Calculations on a neutral silicon-on-titanium antisite defect (site 3 of 3) in Ti₃TaSi₃Ge (Pmm2) (32-atom supercell) with PBEsol yield an electronic DOS in a window of about ±0.4 eV centered on the Fermi energy of 0.568 states/eV per atom.

Calculations on the (1 0 0) face of mercury(II) sulfate (HgSO₄) (Pmn2₁) (16.4 Å thick layer) with r2SCAN yield an E_vac − E_CBM of 5.94 eV.

With LDA+U, we obtain for Pd2PtCo3O6 (C2/m) (remark: doubtful: it includes the strain energy of another functional's geometry) a mixing enthalpy with respect to R3̄m PdCoO₂ and R3̄m PtCoO₂ of 1.953 meV atom⁻¹.

With PBE, we obtain for indium monoantimonide-I a mean atomic volume of 36.5 Å^3/atom. Experimentally, InSb (F-43m) has a volume of 34.12 Å³/atom (diffraction).

With r2SCAN, we obtain for Zr₃Hf₃Si₂O₁₆ (F222) a m_e* of 2.31 m₀.

With PET-OMAD-S (machine-learned potential), we obtain for the (110) surface of TiTaSi4 (C2/m) (10.3 Å film) a surface energy of 1.99 J m⁻².

Calculations on a neutral scandium vacancy in In₂AlSc₃N₆ (P31m) (36-atom cell, chemical potentials of the pure elements) with r2SCAN+D3(BJ) (remark: doubtful: it includes the strain energy of another functional's geometry) yield a ΔE_f of 10.61 eV.

Calculations on Li2AuGa (F-43m) with r2SCAN+SOC (remark: doubtful: it includes the strain energy of another functional's geometry) yield a formation energy per atom of -0.55 eV per atom.

With PBEsol, we obtain for the (1 0 0) face of Ni₃Ru (Pmmn) (8.2 Å thick layer) an electronic DOS in a window of about ±0.2 eV centered on the Fermi energy of 1.716 states/eV per atom.

Calculations on carbon incorporated on the germanium sublattice (site 4 of 4) in Ge₂Si₅ (Imm2) (1/8 substitution) with PBEsol yield a calculated energy gap between occupied and unoccupied states of 0.000 eV.

Calculations on zinc-blende ZnSe (F4̄3m) with LDA yield a calculated energy band gap of 1.14 eV. Measurements on ZnSe (F-43m) find a band gap of 2.58 eV (298 K).

With MS2, we obtain for chalcopyrite AISe a calculated energy band gap of 0.24 eV. In the lab, it shows a band gap of 1.2 eV (powder, optical band gap).

Calculations on a neutral aluminum vacancy in wurtzite aluminium nitride (P6₃mc) (in-plane strain: +2.4% biaxial, plane: (0001), cell size: 48 atoms, μ_N at the N-rich limit) with PBEsol yield a ΔE_f of 6.49 eV.

With HSE06, we obtain for the (0 1 0) face of Ga₃PAsSb (Imm2) (4.1 Å thick layer) an E_vac − E_CBM of 3.51 eV.

With MACE-MPA-0 (machine-learned potential), we obtain for a neutral indium vacancy in CuGaInO₄ (R3m) (28-atom cell, chemical potentials of the pure elements) a ΔE_f of 5.53 eV.

Calculations on neutral helium at an interstitial site in ordered In₀.₂Ga₀.₈N (I4̄) (30-atom cell, chemical potentials of the pure elements) with WC (remark: doubtful: it includes the strain energy of another functional's geometry) yield a ΔE_f of 2.10 eV.

Calculations on a neutral gallium-on-indium antisite defect (site 3 of 5) in GaIn₅P₆ (P3m1) (36-atom cell, chemical potentials of the pure elements) with revPBE (remark: doubtful: it includes the strain energy of another functional's geometry) yield a ΔE_f of -0.37 eV.

With PBEsol, we obtain for an isolated sheet of ordered GaTe₀.₇₅Se₀.₂₅ an E_mix (reference: GaTe and GaSe sheets of the same type) of 13.12 meV atom⁻¹.

With r2SCAN, we obtain for Al₃PAs₂ (P3m1) a c13 of 39.76 GPa, a c33 of 162.1 GPa, a c44 of 41.54 GPa, a Poisson's ratio from the Hill-averaged bulk and shear moduli of 0.255, an empirically predicted hardness H_V of 7.113 GPa and a longitudinal wave velocity of the polycrystalline aggregate of 6.609 km s⁻¹.

Calculations on a neutral aluminum vacancy in AlCuSiSe₄ (I4̄) (35-atom supercell) with PBE yield a total spin moment m_s of the cell of 1 μB and a largest atomic spin magnetic moment of 0.097 μB.

Calculations on the (1 1 0) face of B2 ZnTi (Pm3̄m) (8.8 Å thick layer) with PBEsol yield a surface energy of 2.11 J m⁻².

With PBE, we obtain for magnesium incorporated on the aluminum sublattice (next to 4 As) in Al₂In₃As₄Sb (Cm) (1/6 substitution) a ΔE_sub of -0.11 eV.

With revPBE, we obtain for a neutral phosphorus-on-niobium antisite defect in niobium monophosphide (NbP) (I4₁md) (36-atom supercell, Nb-rich conditions) (remark: doubtful: it includes the strain energy of another functional's geometry) a ΔE_f of 6.17 eV.

With PBE, we obtain for the (0 0 1) face of stannic sulfide (SnS₂) (Fd3̄m) (10.4 Å thick layer) (remark: doubtful: it includes the strain energy of another functional's geometry) a surface energy of 0.36 J m⁻².

With PBEsol, we obtain for pyrite-type NiS2 (Pa-3) a formation energy per atom of -0.38 eV per atom. In experiments on it, the formation enthalpy is -130 kJ/mol, or -0.46 eV/atom.

Calculations on antimony incorporated on the tin sublattice (next to 1 Ge and 3 Si) in ordered Sn₀.₅Ge₀.₁₂₅Si₀.₃₇₅ (Pm) (12.5% Sb doping) with PBE yield an electronic DOS in a window of about ±0.4 eV centered on the Fermi energy of 0.213 states/eV per atom.

With MACE-MPA-0+D3(BJ) (machine-learned potential), we obtain for InGa3Se2S2 (P3m1) a K_0 of 36 GPa.

With PET-OMat-S (machine-learned potential), we obtain for a neutral sulfur vacancy (6-fold site) in barium hafnium sulfide (BaHfS₃) (I4/mcm) (30-atom cell, chemical potentials of the pure elements) a ΔE_f of 2.99 eV.

With PW91, we obtain for the (11-20) surface of Al2NP (P3m1) (12.2 Å film) (remark: doubtful: it includes the strain energy of another functional's geometry) a surface energy of 0.24 J m⁻².

Calculations on a sheet of BiSbSeTe2 (P21/m) (2 layers) with HSE06@PBE yield an E_vac − E_CBM of 4.31 eV.

With MACE-MPA-0 (machine-learned potential), we obtain for the (112̄0) face of lanthanum lutetium oxide (LaLuO₃) (P3m1) (5.6 Å thick layer) a surface energy of 1.12 J m⁻².

Calculations on phosphorus incorporated on the tellurium sublattice in ordered PbS₀.₅Te₀.₅ (R3̄m) (1/7 substitution) with SevenNet-0 (machine-learned potential) yield a ΔE_sub of 1.27 eV.